DFT results

crystal; symmetry; system; theory; remark; result; observed
MgO6SiSnZn; R3; -; rigid-ion Morse (force field); -; "elastic constant C44 50.93 GPa; Poisson's ratio (Hill average) 0.306; longitudinal speed of sound in a polycrystal 7.015 km/s; transverse speed of sound in a polycrystal 3.709 km/s; elastic Debye temperature 568.9 K"; -
Hf2P; P-62m; -; DFT-r2SCAN; -; density of states within about 0.2 eV of the Fermi level 0.603 states/eV per atom; -
In2N4ScY; P2/m; -; DFT-PBE; doubtful: it includes the strain energy of another functional's geometry; formation energy -0.70 eV/atom; -
C3Nb4Ta2; Cm; -; MACE-MPA-0 (machine-learned potential); -; "shear modulus (Hill average) 98.52 GPa; Young's modulus (Hill average) 261.2 GPa; energy relative to the C2/m order with 50% unlike pairs -1.291 meV/atom; Poisson's ratio (Hill average) 0.326; longitudinal speed of sound in a polycrystal 6.122 km/s; transverse speed of sound in a polycrystal 3.113 km/s"; -
PbSnO2; -; sheet, +1.5% uniaxial strain along a shortest lattice vector; DFT-PBEsol; -; "mean distance to the nearest neighbour 2.249 Å; height between the outermost atoms 2.383 Å; shortest distance from O to its first shell of neighbours 2.230 Å; longest distance from O to its first shell of neighbours 2.301 Å; transverse strain in the plane -1.544 %"; -
Au4OS; P-43m; -; PBEsol+D3(BJ); -; formation energy 0.25 eV/atom; -
Au4Pt; Immm; -; DFT-PBE; doubtful: it includes the strain energy of another functional's geometry; formation energy 0.05 eV/atom; -
B2CrZr2; P4/mbm; constrained to the Nb2CrB2 lattice; DFT-PBE; -; "mean distance to the nearest neighbour 2.149 Å; mean distance from the Zr site to its 6 nearest neighbours 2.412 Å"; -
Bi2S3Sb; P3m1; -; PBE+D3(BJ); -; density of states within about 0.4 eV of the Fermi level 0.151 states/eV per atom; -
C2SiZr; R3m; -; DFT-r2SCAN; -; volume 13.4 Å³/atom; -
GeO8Si3; C2; ε_biax = +0.8% in the (001) plane; WC; -; hole mass (harmonic mean over directions) 2.316 m_e; -
ScLu2AlO6; R3; -; SevenNet-l3i5 (machine-learned potential); -; "elastic constant C44 79.95 GPa; Poisson's ratio (Hill average) 0.306; longitudinal speed of sound in a polycrystal 6.111 km/s; transverse speed of sound in a polycrystal 3.230 km/s; elastic Debye temperature 471.4 K"; -
CsErSe4; P4/nbm; -; SevenNet-l3i5 (machine-learned potential); not the ground state; volume 30.2 Å³/atom; -
CaCd2As2; P-3m1; +1.5% biaxial strain in the (0001) plane; WC; without LO-TO splitting; highest zone-center phonon frequency 190 cm-1; -
B2SiTi3; P63/mmc; -; DFT-PBEsol; -; volume 12.8 Å³/atom; -
HfO8Zr3; P4/mmm; at 1.5 GPa; DFT-r2SCAN; -; change in volume -0.572 %; -
GeSi5; Pm; shear strain of +2.4% between the [010] and [001] directions; DFT-PBEsol; doubtful: the gap is so narrow that the bands may be inverted; hole mass (harmonic mean over directions) 0.201 m_e; -
AgGeN4Sc2; P-6m2; -; DFT-PBE; doubtful; density of states within about 0.2 eV of the Fermi level 0.218 states/eV per atom; -
Co3NiSi8; I4/mmm; -; DFT-PBEsol; -; "lattice constant a 5.338 Å; lattice constant c 10.66 Å; density 5.033 g/cm³; mean distance to the nearest neighbour 2.306 Å; shortest distance from Co to its first shell of neighbours 2.304 Å; longest distance from Co to its first shell of neighbours 2.304 Å"; -
Ti2GeO6; C222; -; rigid-ion Morse (force field); -; volume 18.5 Å³/atom; -
Al3La2O9Y; P-3m1; under uniaxial strain of -0.8% in the [11-20] direction; r²SCAN+D3(BJ)-ATM; -; volume 10.5 Å³/atom; -
GeO6Si2; C2; under uniaxial strain of +1.2% in the [001] direction; HSE06@PBE; -; calculated smallest direct gap 6.836 eV; -
wurtzite AlN; P63mc; -; PET-MAD-S 1.6 (machine-learned potential); -; "transverse speed of sound in a polycrystal 6.219 km/s; elastic Debye temperature 939.5 K"; transverse speed of sound 6.396 km/s (single crystal, average of measured single-crystal elastic constants), Debye temperature 950 K (hexagonal, from elastic constants, from polycrystalline elastic constants)
alpha-quartz silicon dioxide; P3221; -; DFT (LDA); -; volume 11.8 Å³/atom; volume 12.58 Å³/atom (298 K, diffraction)
cuprite (copper(I) oxide); -; shear strain of +4.5% between the [001] and [110] directions; r²SCAN+D4; -; hole mass (harmonic mean over directions) 0.506 m_e; unstrained Cu2O (cuprite, Pn-3m): hole mass 0.66 m_e (cyclotron resonance)
Al3RuTi2; I-4m2; -; PET-OMat-S (machine-learned potential); -; volume 15.7 Å³/atom; -
Si3Sn; R3m; -; GFN1-xTB (tight binding); without LO-TO splitting; highest zone-center phonon frequency 458 cm-1; -
In2Ga3AlN6; P3m1; -; DFT-PBEsol; -; "lattice constant a 3.281 Å; lattice constant c 16.14 Å; density 6.066 g/cm³; mean distance to the nearest neighbour 1.959 Å"; -
nickel chromate; Cmcm; -; DFT-r2SCAN; -; net magnetic moment 0.33 μB/atom; -
O12Ru2Sr6Zn; C2/m; ε_biax = +1.2% in the (001) plane; PET-OMAD-S+D3(BJ) (machine-learned potential); -; "energy relative to the unstrained cell 2.653 meV/atom; mean in-plane stress, positive in tension 2.602 GPa"; -
CuIn2PS2; I-4m2; at 3 GPa; DFT-PBEsol; -; volume 21.5 Å³/atom; -
wurtzite zinc(II) selenide; -; ε_biax = +1.5% in the (0001) plane; DFT-PBEsol; -; "lattice constant a 4.039 Å; lattice constant c 6.481 Å; density 5.236 g/cm³; mean distance to the nearest neighbour 2.451 Å; shortest distance from Zn to its first shell of neighbours 2.451 Å; longest distance from Zn to its first shell of neighbours 2.462 Å"; "unstrained ZnSe (hexagonal, P63mc): a = 4, c = 6.54 Å; unstrained ZnSe (wurtzite, P63mc): density 5.26 g/cm³ (300 K)"